Simulation summary

pyrite-type GeN2 [Pa-3] / r²SCAN+rVV10 / compression modulus: 280 GPa; vs measured: bulk modulus 284 GPa
La3Pt4Zn7 [Immm] / DFT-r2SCAN / compression modulus: 97 GPa